1. carbon (Fmmm): r2SCAN+rVV10 volume per atom 8.8 Å3/atom; vs lab value: volume 8.74 Å³/atom (diffraction)
2. ordered Sc0.5Al0.5N(11-20) surface (R-3m), thickness t = 7.6 Å: PET-OMat-S (machine-learned potential) surface energy per unit area 2.60 J/m^2
3. GeSiCSn (P3m1): DFT-LDA (remark: doubtful: it includes the strain energy of another functional's geometry) enthalpy of formation 0.40 eV/atom
4. Nb3W intermetallic (Fm-3m), (110) facet, thickness t = 4.6 Å: PET-MAD-S 1.6 (machine-learned potential) surface energy per unit area 2.53 J/m^2
5. MoSSe (P-6m2), at a (0001) biaxial strain of +2%: GFN1-xTB (tight binding) calculated width of the largest electronic gap close to EF 0.770 eV, calculated E_LUMO − E_HOMO 0.770 eV; vs lab value: MoSSe (P3m1): band gap 1.96 eV (film, 1 layer, 13 K, scanning tunnelling spectroscopy)
6. tin(II) sulfide(010) surface (Pnma), thickness t = 8.1 Å: DFT (PBEsol) ionization potential (IP) 5.14 eV; vs lab value: SnS (Pnma): ionisation energy 4.71 eV (single crystal, 300 K, XPS)
7. MoSeTe (P21/m), sheet, 2 layers: PBE+D3(BJ) average DOS within approximately ±0.2 eV of the Fermi level 0.333 states/eV per atom
8. GeSiO4 (Cmmm), Cl substituting for O (next to 1 Ge and 2 Si), 1 in 16: DFT (PBEsol) energy of substitution 5.86 eV
9. Ge2Si3C3Sn2 (Cm): DFT (PBEsol) unit-cell parameter a 6.213 angstrom, length of lattice vector b 3.587 angstrom, length of lattice vector c 15.03 angstrom
10. löllingite-type ruthenium diarsenide, silicon substitutional on arsenic, on 1 of 16 sublattice sites: DFT (PBE) (remark: doubtful) calculated width of the largest electronic gap close to EF 0.251 eV, calculated E_LUMO − E_HOMO 0.000 eV; vs lab value: undoped RuAs2 (Pnnm): optical gap 0.8 eV (300 K, direct, approximate)
11. ordered W0.5Mo0.5AsI (Pm): PBE+D3(BJ) unit-cell parameter a 6.127 angstrom, length of lattice vector b 3.414 angstrom, length of lattice vector c 12.89 angstrom, density 8.440 g/cm^3, mean nearest-neighbor separation 2.642 angstrom, ∠(a, c) of the conventional cell 93.96 degrees
12. titanium ruthenium vanadium oxide TiRuV2O6 (R3): revPBE (remark: doubtful: it includes the strain energy of another functional's geometry) TiVO3–RuVO3 mixing energy (R3c endmembers as reference) -9.214 meV atom⁻¹
13. lithium silver gallium telluride LiAgGa2Te4 (I-4), potassium substitutional on silver, on 1 of 4 sublattice sites: r2SCAN meta-GGA energy of substitution -0.69 eV
14. manganese pyrovanadate (C2/m): r2SCAN meta-GGA largest on-site spin moment 3.830 μB; vs lab value: Mn2V2O7 (alpha, triclinic, P-1): ordered moment 5.19 μB (single crystal, for Mn, 4 K, single-crystal neutron diffraction refinement)
15. niobium tungsten rhenium sulfide NbWReS6 (Cm): PBE+D3(BJ) hole effective mass mh* harmonically averaged over directions 0.712 m_e
16. scandium aluminum indium nitride Sc3AlIn2N6 (C2/m): DFT (PBEsol) conduction-band effective mass 0.47 m_e
17. ordered In0.4Ga0.6P(100) surface (Imm2), thickness t = 6.0 Å: PBE0@PBE calculated smallest direct gap 2.141 eV; vs lab value: In0.4Ga0.6P (alloy, F-43m): optical gap 1.85 eV (continuous film 3-3.5 nm thick on GaP(111), made by In ion implantation and annealing, optical absorption edge extrapolation)
18. Ga2Al2SiO8(001) surface (C2/m), thickness t = 7.5 Å: DFT (PBE) electron affinity χ 5.10 eV
19. Ni3Fe (I4/mmm), (100) surface, 7.0 Å film: r2SCAN meta-GGA average DOS within approximately ±0.2 eV of the Fermi level 0.852 states/eV per atom, spin polarization near the Fermi level -66.51 %, largest on-site spin moment 3.218 μB
20. CaCd3 intermetallic (Pm-3m), (111) facet, thickness t = 10.5 Å: DFT (PBEsol) mean nearest-neighbor separation 3.111 angstrom, z_max − z_min of the slab's atomic positions 8.159 angstrom, minimum interatomic distance 3.045 angstrom
21. Co2Pd (P-3m1), (11-20) surface, 5.3 Å film: DFT (PBE) average DOS within approximately ±0.2 eV of the Fermi level 1.080 states/eV per atom, spin polarization near the Fermi level -74.78 %, largest on-site spin moment 1.933 μB
22. β-germanium(IV) nitride(0001) surface (P63/m), thickness t = 7.7 Å: HSE06@PBE ionization potential (IP) 6.80 eV
23. GdN, (001) film, about 12 Å thick: DFT (PBE) average DOS within approximately ±0.2 eV of the Fermi level 0.025 states/eV per atom, spin polarization near the Fermi level 62.42 %, largest on-site spin moment 6.938 μB
24. ScInGa2N4 (P1): DFT (PBE) calculated VBM–CBM gap 1.72 eV
25. wurtzite germanium carbide, neutral hydrogen interstitial, in the germanium-rich limit, using a cell of 48 atoms: PET-OMat-S (machine-learned potential) defect formation enthalpy ΔHf 1.80 eV
26. vanadium platinum silicide VPtSi (F-43m), (110) facet, thickness t = 6.1 Å: DFT-LDA calculated VBM–CBM gap 0.00 eV
27. ordered AlAs0.5Sb0.5 (Cm): PBE+D3(BJ) volume per atom 25.9 Å3/atom
28. TiFe intermetallic (R-3m): DFT (PBEsol) volume per atom 12.4 Å3/atom; vs lab value: TiFe (Pm-3m): volume 13.18 Å³/atom (diffraction)
29. zinc-blende gallium(III) arsenide(110) surface (F-43m), thickness t = 12.2 Å: DFT (PBEsol) calculated VBM–CBM gap 0.90 eV; vs lab value: bulk GaAs (ZnS type, F-43m): band gap 1.35 eV (298 K)
30. ordered Mg0.75Zn0.25Se (Cmmm): DFT (PBEsol) density 4.767 g/cm^3, mean nearest-neighbor separation 2.681 angstrom, unit-cell parameter a 7.641 angstrom, length of lattice vector b 10.85 angstrom, length of lattice vector c 3.819 angstrom, mean Se–neighbor distance (6 nearest neighbors) 2.705 angstrom
31. FeCoP2S6 (C2), two-dimensional structure, 2L: rev-vdW-DF2 magnetization M 0.50 μ_B/atom
32. InGaNSb (P3m1): RPBE+D3 average DOS within approximately ±0.2 eV of the Fermi level 0.203 states/eV per atom